DFT results

According to HSE, orthorhombic ZnGaPS (Pmm2, No. 25) has a calculated electronic band gap of 1.70 eV.
At the r2SCAN+rVV10 level, orthorhombic K$_2$Cu$_2$Te$_5$ (Cmcm, No. 63) shows a calculated electronic band gap of 0.00 eV.
At the HSE level, NaLa2TaO6 (P21/c) shows a calculated electronic band gap of 5.75 eV.
According to HSE, PbTi2O6 (Pbcn) has a calculated electronic band gap of 3.29 eV.
At the GW (G₀W₀@r2SCAN) level, tetragonal BeSnSb$_2$ (I$\bar{4}$2d, No. 122) (start: r²SCAN) shows a calculated electronic band gap of 0.71 eV.
At the G0W0 with spin-orbit coupling level, rhombohedral Ba$_3$Sc$_4$O$_9$ (R$\bar{3}$, No. 148) shows a calculated electronic band gap of 5.74 eV.
At the DD-r2SCANH with spin-orbit coupling level, orthorhombic YAlGeO$_5$ (Pbam, No. 55) shows a calculated electronic band gap of 7.52 eV.
As measured, BiS2 (C2/m) has a band gap of 1.1 eV (monoclinic high-pressure phase, powder, UV-Vis-NIR spectroscopy). At the HSE level, monoclinic bismuth disulfide (BiS$_2$) (C2/m, No. 12) shows a calculated electronic band gap of 1.65 eV.
At the G0W0 with spin-orbit coupling level, orthorhombic Y$_2$TeSe$_2$ (Immm, No. 71) shows a calculated electronic band gap of 2.50 eV.
At the r2SCAN+D4 level, rhombohedral Y$_2$SCl$_2$ (R$\bar{3}$m, No. 166) shows a calculated electronic band gap of 0.00 eV.
According to HSE, monoclinic Hg$_3$SeS$_2$ (C2, No. 5) has a calculated electronic band gap of 2.39 eV.
At the G0W0 with spin-orbit coupling level, Y$_2$MgSe$_4$ spinel shows a calculated electronic band gap of 2.88 eV.
At the HSE level, trigonal rubidium tellurite (Rb$_2$TeO$_3$) (P$\bar{3}$, No. 147) shows a calculated electronic band gap of 4.77 eV.
Experiment gives PbS (Fm-3m) a band gap of 0.41 eV (direct). At the HSE level, galena (lead sulfide) (Fm$\bar{3}$m, No. 225) shows a calculated electronic band gap of 0.86 eV.
At the r2SCAN+D4 level, rhombohedral Bi$_{10}$Te$_3$ (R$\bar{3}$m, No. 166) shows a calculated electronic band gap of 0.00 eV.
At the HSE level, cubic GeV$_2$O$_7$ (Pa$\bar{3}$, No. 205) shows a calculated electronic band gap of 3.95 eV.
According to HSE, Y2Cu2Se (R-3m) has a calculated electronic band gap of 0.00 eV.
Experiment gives SrBi2O6 (P-31m) an optical gap of 1.93 eV (diffuse reflectance). At the HSE level, trigonal SrBi$_2$O$_6$ (P$\bar{3}$1m, No. 162) shows a calculated electronic band gap of 2.76 eV.
According to HSE06 with spin-orbit coupling, rhombohedral Hg$_2$GeF$_6$ (R3m, No. 160) has a calculated electronic band gap of 2.69 eV.
At the DD-r2SCANH with spin-orbit coupling level, Ca4TeSe3 (R3m) shows a calculated electronic band gap of 3.91 eV.
According to HSE, tetragonal CaCu$_2$O$_2$ (I4$_1$/amd, No. 141) has a calculated electronic band gap of 2.68 eV.
At the HSE level, tetragonal MgZrN$_2$ (I4$_1$/amd, No. 141) shows a calculated electronic band gap of 1.60 eV.
When Cs2NaBiCl6 (Fm-3m) is measured, the optical gap is 3.1 eV (powder, diffuse reflectance). At the HSE level, Cs2NaBiCl6 (Fm-3m) shows a calculated electronic band gap of 4.69 eV.
At the HSE level, rhombohedral HgSi$_8$S (R3m, No. 160) shows a calculated electronic band gap of 1.27 eV.
Experiment gives TaSi2 (P6422) a band gap of 0 eV (a metal, no gap). At the r2SCAN+rVV10 level, hexagonal tantalum disilicide shows a calculated electronic band gap of 0.00 eV.
In the lab, ZrPt (Cmcm) shows a band gap of 0 eV (a metal, no gap). According to r²SCAN, ZrPt (Cmcm) has a calculated electronic band gap of 0.00 eV.
Measurements on Rh2O3 (R-3c) find an optical gap of 1.22 eV (Rh2O3-I, corundum, indirect, weak transition near 830 nm, reflectance). According to r²SCAN, rhombohedral rhodium(III) oxide (Rh$_2$O$_3$) (R$\bar{3}$c, No. 167) has a calculated electronic band gap of 0.98 eV.
According to HSE, monoclinic Cu$_2$CdGeTe$_2$Se$_2$ (C2, No. 5) has a calculated electronic band gap of 0.79 eV.
At the GGA-PBEsol level, Sc2CuAl3 (R-3m) shows a calculated electronic band gap of 0.00 eV.
According to r2SCAN+rVV10, tetragonal barium tritelluride (BaTe$_3$) (P$\bar{4}$2$_1$m, No. 113) has a calculated electronic band gap of 1.10 eV.
At the HSE level, tetragonal BeAl$_2$SiN$_4$ (I$\bar{4}$2m, No. 121) shows a calculated electronic band gap of 4.69 eV.
At the G0W0 with spin-orbit coupling level, rhombohedral La$_6$WO$_{12}$ (R$\bar{3}$, No. 148) shows a calculated electronic band gap of 4.92 eV.